First-principles data

LDA run on Pd (remark: doubtful) finished: mean density of states in a window of roughly ±0.4 eV centred on E_F = 1.591 states/eV per atom
PBE0@PBE run on orthorhombic GeS, isolated sheet, 1 layer finished: electron affinity χ = 2.7 eV; vs experimental value: GeS (Pnma): electron affinity = 4.11 eV (photoemission ionisation energy minus band gap)
PBEsol run on LiMgAs in F-43m finished: a = 6.153 Å, theoretical density = 3.027 g/cm3, average nearest-neighbor distance = 2.664 Å, mean nearest-neighbour (NN) distance of arsenic for a coordination number of 8 = 2.664 Å; vs experimental value: a = 6.22 Å (MgAgAs type)
PET-OMAD-S+D3(BJ) (machine-learned potential) run on Sr₂HfTiO₆ in #87 finished: mean atomic volume = 12 A^3/atom
PBE run on hexagonal close-packed Ir finished: mean atomic volume = 15 A^3/atom; vs experimental value: Ir (Fm-3m): volume = 14.15 Å³/atom (diffraction)
LDA run on KO₃Cl, (010) slab, about 11 Å thick, with S for the outermost O finished: computed energy gap = 3.3 eV
PBE run on ordered Hf₀.₅Zr₀.₅(112̄0) surface in #187, 6.4 Å film finished: WF = 3.1 eV
PBE run on RuIn₃(001) surface in #136, 10.8 Å film (remark: doubtful: it includes the strain energy of another functional's geometry) finished: surface formation energy = 1.3 J/m^2
PBE+D4 run on ordered In₀.₅Ga₀.₅As, (100) slab, about 12 Å thick ({11-20} on the underlying hexagonal axes) finished: electron affinity χ = 4.0 eV
PBEsol run on ordered Sc₀.₆Ga₀.₄N in #12, carbon on the nitrogen site (CN) (next to 3 Ga and 3 Sc), 1 in 15 finished: substitutional energy = 3.6 eV
PBE+D3(BJ) run on ordered W₀.₅Mo₀.₅Te₂ in #187 finished: a = 3.498 Å, c lattice constant = 13.71 Å
PBE run on MoNiP in #189, sulfur on the phosphorus site (SP) (3-fold site), 1 in 9 finished: substitutional energy = 1.5 eV
PBE+D4 run on Au₃Bi(100) surface in #59, 9.3 Å film (remark: doubtful: it includes the strain energy of another functional's geometry) finished: surface formation energy = 1.1 J/m^2
LDA run on Hf₃WO₈ in #115 finished: mean atomic volume = 10 A^3/atom
PBE+D3(BJ) run on rock-salt AlAs(001) surface in #225, 13.3 Å film (remark: doubtful: it includes the strain energy of another functional's geometry) finished: surface formation energy = 0.8 J/m^2
PBE run on ordered Ta₀.₅Nb₀.₅N in #187 (remark: without LO-TO splitting) finished: highest Γ-point phonon frequency = 646 cm⁻¹
revTPSS run on ZrTiSe₂Te₂ in #10, neutral zirconium vacancy defect (VZr), under -0.8% of biaxial strain in the (001) plane (on the ordered crystal's own axes), 24-atom cell finished: mean density of states in a window of roughly ±0.4 eV centred on E_F = 0.354 states/eV per atom
HSE06@PBE run on zinc-blende Si₀.₅Ge₀.₅(110) surface, 11.9 Å film, hydrogen-capped finished: computed smallest valence-to-conduction band gap at the same k-point = 1.604 eV
MACE-MPA-0 (machine-learned potential) run on La₂O₃ in #12, neutral lanthanum self-interstitial (Laᵢ), under -2.4% of biaxial strain in the (10-10) plane, 30-atom cell, O-rich finished: formation energy = 13.0 eV
MACE-MPA-0 (machine-learned potential) run on LiTlGe(101̄0) surface in #186, 15.6 Å film finished: surface formation energy = 0.3 J/m^2
PBEsol run on InGaAlN₃ in #156, neutral gallium self-interstitial (Gaᵢ), 36-atom cell finished: computed maximum gap around the Fermi energy = 0.284 eV, computed energy gap between occupied and unoccupied states = 0.000 eV
PBE+D3(BJ) run on WPI in #186, isolated sheet, 3 layers finished: cleavage energy = 1.4 J/m^2
PBEsol run on RhCuAl₂ in #123 finished: mean density of states in a window of roughly ±0.4 eV centred on E_F = 0.334 states/eV per atom
PBE run on Pt, substitutional copper impurity (CuPt), 1 in 27 finished: a = 3.954 Å, mean dopant–neighbour distance over the 12 closest atoms = 2.763 Å, atomic volume change ΔΩ/Ω_0 = -0.744 %
HSE06@PBE run on YAl₃N₄ in #8 finished: computed smallest valence-to-conduction band gap at the same k-point = 4.122 eV
r2SCAN run on Au₅CuSn₆ in #164, zinc on the gold site (ZnAu) (site 2 of 3), 6.67% Zn finished: a = 4.330 Å, c lattice constant = 16.37 Å, mean dopant–neighbour distance over the 8 closest atoms = 2.798 Å, atomic volume change ΔΩ/Ω_0 = -0.185 %
RPBE run on Hf2Ti2AlN3 in P63/mmc (remark: doubtful: it includes the strain energy of another functional's geometry) finished: formation energy per atom = -1.3 eV/atom
LDA run on ordered Mg₀.₅Cd₀.₅Cl₂ in #12, isolated sheet, 1 layer finished: IP = 8.2 eV
PBEsol run on delafossite AgInO₂ finished: a = 3.285 Å, c lattice constant = 18.82 Å; vs experimental value: a = 3.277, c = 18.887 Å (3-layer polytype, powder XRD)
LDA run on α-BeO(101̄0) surface, 9.3 Å film finished: IP = 7.1 eV
LDA run on ReAg₂Cl₆ in #148, cadmium on the silver site (CdAg), 12.5% Cd (remark: doubtful: the moment doesn't fit the electron count, so bands are partly filled on this k-mesh) finished: computed energy gap between occupied and unoccupied states = 0.000 eV
revPBE run on Na₂LiRh₃O₆(010) surface in #12, 4.7 Å film (remark: doubtful: it includes the strain energy of another functional's geometry) finished: surface formation energy = 1.5 J/m^2